Simulation summary

S1 Se1 Sn2 (space group Pmc2₁, orthorhombic), atomically thin sheet, 2 layers by PBE0@PBE => theoretical VBM–CBM gap 2.03 eV
SiGeO4 (space group Cmmm), (010) surface, 15.5 Å film by LAK => theoretical VBM–CBM gap 2.76 eV
titanium, (101̄0) surface slab, about 14 Å thick, with Ta for the outermost Ti by PBEsol => theoretical VBM–CBM gap 0.00 eV
(010) Ge3 Se2 Sn2 Te3 surface (space group Cm, monoclinic), 4.2 Å film by PBE => theoretical VBM–CBM gap 0.51 eV
(111) L12 Pt₃Mn surface (space group Pm3̄m, cubic), 4.5 Å film by WC => theoretical VBM–CBM gap 0.00 eV
TiMo2 (space group P21/m), (010) surface, 4.4 Å film by PBEsol => theoretical VBM–CBM gap 0.00 eV
(112̄0) Al2 As1 Sb1 surface (space group R3m, rhombohedral), 10.6 Å film by HSE06@PBE => theoretical VBM–CBM gap 1.11 eV
(001) nickel(II) sulfide surface (space group Fm3̄m, cubic), 18.6 Å film by PBE => theoretical VBM–CBM gap 0.00 eV [observed: bulk NiS (hexagonal NiAs-type, low-temperature phase, P63/mmc): band gap 0.15 eV (single crystal, optical reflectivity)]